DFT results

1. Ta4 Te10 W1 (space group Cm, No. 8), neutral tantalum vacancy defect (Vac_Ta) (site 4 of 4), relative to the pure elements, supercell of 45 atoms: r²SCAN+SOC (remark: doubtful: it includes the strain energy of another functional's geometry) defect formation energy 2.70 eV
2. SrNiO3 (space group P63mc), (10-10) surface, 13.9 Å film: HSE06 ⟨dNN⟩ 1.989 Å, extent of the slab's atomic coordinates along the surface normal 12.22 Å, shortest interatomic distance 1.839 Å
3. LaTaO4 (space group P2/c): MS1 average volume per atom 13.9 A^3/atom; vs expt.: LaTaO4 (Cmc21): volume = 13.72 Å³/atom (diffraction)
4. 3R-gallium selenide, substitutional hafnium impurity at the gallium site (Hf_Ga) (site 2 of 2), 1-in-14 replacement: rVV10 (remark: doubtful: this method may have relaxed the cell to another structure than the given one) energy of substitution 0.78 eV
5. O8 Si2 Sn1 Zn2 (space group C2/m, No. 12), neutral zinc on the silicon site (Zn_Si), relative to the pure elements, supercell of 26 atoms: HSE06 (remark: doubtful: it includes the strain energy of another functional's geometry) defect formation energy 7.42 eV
6. Cr5 V3 (space group Cmmm, No. 65), neutral chromium vacancy defect (Va_Cr) (site 1 of 3), 32-atom host supercell, V-rich regime: SevenNet-0 (machine-learned potential) defect formation energy 1.89 eV
7. La2YRhPd2Sn3 (space group Amm2): HSE06 mean density of states in a window of roughly ±0.2 eV centred on EF 0.327 states/eV per atom
8. orthorhombic beryllium silicon nitride, (100) surface plane, slab thickness = 5.0 Å: WC E_vac − E_CBM 2.50 eV
9. C1 Co1 La1 (space group P4_2/mmc, No. 131), substitutional strontium impurity at the lanthanum site (Sr_La), 1-in-8 replacement: r2SCAN (remark: doubtful: the k-mesh, or the interpolation on it, may be too coarse) mean density of states in a window of roughly ±0.4 eV centred on EF 0.715 states/eV per atom
10. TiCu2 (space group Cmcm), (100) surface, 3.9 Å film: r²SCAN+D3(BJ)-ATM theoretical E_gap 0.00 eV
11. CuAu-ordered copper indium sulfide, substitutional nickel impurity at the indium site (Ni_In), 1-in-8 replacement: r²SCAN+rVV10 energy of substitution 1.19 eV
12. As1 Ga1 Mg1 (space group C2, No. 5): r2SCAN theoretical E_gap 0.29 eV